Nd2O2Se (neodymium oxyselenide) [P-3m1] (+1% biaxial strain in the (0001) plane) was studied in PET-OMat-S (machine-learned potential), where its energy relative to the unstrained cell equals 2.203 meV/atom and its mean in-plane stress, positive in tension equals 1.749 GPa.
Te (tellurium) [Pm-3m] (+3% shear strain between [110] and [001]) was studied in GGA-PBEsol (remark: doubtful: the differences between the cells may be largely numerical noise or rounding), where its density of states within about 0.2 eV of the Fermi level equals 0.577 states/eV per atom.
Within PET-MAD-S 1.6 (machine-learned potential), SnGe5N8 [R-3m] (at 2 GPa) is found to have a volume of 10 Å³/atom.
VBiAs2Cl2 [Pm] was studied in GGA-PBE, where its density of states within about 0.2 eV of the Fermi level equals 0.464 states/eV per atom, its spin polarisation near the Fermi level equals 20.52 % and its largest spin moment on one atom equals 2.179 μB.
Within MACE-MPA-0 (machine-learned potential), A15 CoV3 is found to have a formation energy of -0.2 eV/atom.
SrZrO3 (strontium zirconium oxide) [Pm-3m] (on the lattice of SrRuO3) was studied in GGA-PBE, where its calculated band gap equals 3.5 eV.
Within GFN1-xTB (tight binding), ordered Sn0.125Si0.875 [R3m] (+2% biaxial strain in the (0001) plane) is found to have a volume of 24 Å³/atom.
Within PW91, LaYO3 [C2/m] (-3% biaxial strain in the (001) plane) is found to have a hole mass (harmonic mean over directions) of 1.832 m_e.
ordered W0.5Mo0.5Te2 [P-3m1] (-0.75% biaxial strain in the (0001) plane) was studied in rev-vdW-DF2, where its lattice constant a equals 3.508 Å, its lattice constant c equals 28.28 Å, its density equals 8.706 g/cm³, its mean distance to the nearest neighbour equals 2.729 Å, its shortest distance from Te to its first shell of neighbours equals 2.727 Å and its longest distance from Te to its first shell of neighbours equals 2.733 Å.
AuCuSn2 [P3m1] (+1% uniaxial strain along [0001]) was studied in GGA-PBEsol, where its volume equals 20 Å³/atom.
Within MACE-MPA-0 (machine-learned potential), beta-Ga2O3 [C2/m] (+1.5% biaxial strain in the (010) plane) is found to have a volume of 11 Å³/atom. When unstrained Ga2O3 (C2/m) is measured, the volume is 10.44 Å³/atom (273 K, diffraction).
LiMnRhO4 [Imma] (+1% uniaxial strain along [100]) was studied in GGA-PBEsol, where its longest distance from Mn to its first shell of neighbours equals 1.927 Å and its mean transverse strain equals -0.296 %.